At the MACE-MPA-0 (machine-learned potential) level, LiCrS2 in C2/m (+1% uniaxial strain along [001]) shows a V/N of 16.1 Å3/atom. As measured, unstrained LiCrS2 (P-3m1) has a volume of 15.57 Å³/atom (diffraction).